Simulation summary

We ran revTPSS on rock-salt BaO (Fm-3m) (at 4 GPa) and found that its cell volume per atom is 20.7 Å^3/atom.

We ran MACE-MPA-0 (machine-learned potential) on SnGeS₂ (Cm) (-0.75% biaxial strain in the (001) plane) and found that its cell volume per atom is 23.1 Å^3/atom.

When Ge₇Si (P3m1) is calculated with Tersoff (force field), the cell volume per atom is 22.3 Å^3/atom.

When Ga2AlP3 (C222) is calculated with GFN1-xTB (tight binding), the cell volume per atom is 22.1 Å^3/atom.

We ran PET-MAD-S 1.6 (machine-learned potential) on SnGeO₄ (P2₁/c) (-1.6% biaxial strain in the (001) plane) and found that its cell volume per atom is 9.6 Å^3/atom.

We ran PET-OMat-S (machine-learned potential) on TiW₃Si₈ (Immm) and found that its cell volume per atom is 13.8 Å^3/atom.

When tetragonal TlInTe₂ is calculated with optB88-vdW, the cell volume per atom is 34.6 Å^3/atom. In the lab, it shows a volume of 32.38 Å³/atom (diffraction).

We ran PBEsol on Zr₄CBi₄ (I4/mmm) and found that its cell volume per atom is 31.5 Å^3/atom.

When B20 RuGe is calculated with PBE, the cell volume per atom is 14.6 Å^3/atom.

We ran rVV10 on AlBN₂ (Cm) and found that its cell volume per atom is 8.5 Å^3/atom.

We ran PET-MAD-S 1.6 (machine-learned potential) on Mg₃ScAg₄ (Im3̄m) and found that its cell volume per atom is 18.7 Å^3/atom.

We ran PBE+D3(BJ) on In₄SeS₃ (P3m1) and found that its cell volume per atom is 27.1 Å^3/atom.

When InF₃ (R3̄c) (at 5 GPa) is calculated with AM05, the cell volume per atom is 13.1 Å^3/atom. Measurements on InF3 (R-3c) at ambient pressure find a volume of 15.19 Å³/atom (diffraction).

When Sn₂GeSi (R3m) is calculated with r²SCAN, the cell volume per atom is 28.1 Å^3/atom.

We ran MACE-MPA-0 (machine-learned potential) on Cs4SnO4 (C2/c) and found that its cell volume per atom is 27.4 Å^3/atom. In experiments on Cs4SnO4 (P21/c), the volume is 25.88 Å³/atom (diffraction).

When Pb₄CGe₃ (Amm2) is calculated with PBE, the cell volume per atom is 30.1 Å^3/atom.

When Ti2Mo2VN5 (I4mm) is calculated with PBEsol, the cell volume per atom is 9.4 Å^3/atom.

When LaHg₂ (P6/mmm) (-2% biaxial strain in the (0001) plane) is calculated with r²SCAN, the cell volume per atom is 26.4 Å^3/atom. Experiment gives unstrained LaHg2 (P6/mmm) a volume of 25.83 Å³/atom (diffraction).

When kappa-Al₂O₃ is calculated with r²SCAN, the cell volume per atom is 9.0 Å^3/atom. In experiments on it, the volume is 8.97 Å³/atom (diffraction).

We ran r²SCAN on Heusler MnNi2Sb (Fm-3m) and found that its cell volume per atom is 13.7 Å^3/atom. When it is measured, the volume is 13.50 Å³/atom (diffraction).

When SnSiO₄ (P2) (-2% biaxial strain in the (001) plane) is calculated with rigid-ion Morse (force field), the cell volume per atom is 15.5 Å^3/atom.

When TaSn2S3Se3 (P3m1) (at 1.5 GPa) is calculated with optB88-vdW, the cell volume per atom is 23.0 Å^3/atom.

We ran PET-OMAD-S (machine-learned potential) on HfPb₅C₃Ge₃ (P3m1) (at 4 GPa) and found that its cell volume per atom is 21.0 Å^3/atom.

We ran EAM (force field) on W₂Mo₅ (C2/m) (at 2.5 GPa) and found that its cell volume per atom is 15.6 Å^3/atom.

We ran PET-OMAD-S (machine-learned potential) on NbWC (P3m1) (+1% uniaxial strain along [11-20]) and found that its cell volume per atom is 13.1 Å^3/atom.

When KNa₂PS₄ (I4̄2m) is calculated with PBEsol, the cell volume per atom is 24.5 Å^3/atom.

We ran PBEsol on ScAlO3 (I4/mcm) (at 4 GPa) and found that its cell volume per atom is 9.2 Å^3/atom. Experiment gives ScAlO3 (Pnma) at ambient pressure a volume of 9.30 Å³/atom (293 K, diffraction).

When Ti2Sn3O10 (P-421m) is calculated with rigid-ion Morse (force field), the cell volume per atom is 11.4 Å^3/atom.

When TiV2 (Fd-3m) is calculated with PET-OMat-S (machine-learned potential), the cell volume per atom is 15.0 Å^3/atom.

When InGaZnO4 (R3m) is calculated with PET-OMat-S (machine-learned potential), the cell volume per atom is 12.2 Å^3/atom.

When TaAl (Cmmm) is calculated with r²SCAN, the cell volume per atom is 16.6 Å^3/atom.

When NaTaSO₂ (P4/mmm) (-1% biaxial strain in the (110) plane) is calculated with r²SCAN, the cell volume per atom is 15.1 Å^3/atom.